Calculated properties

HSE06@PBE run on Rb2TeI6 (space group Fm-3m) finished: calculated band gap = 1.87 eV [measured: Rb2TeI6 (P4/mnc): optical gap 1.43 eV (optical)]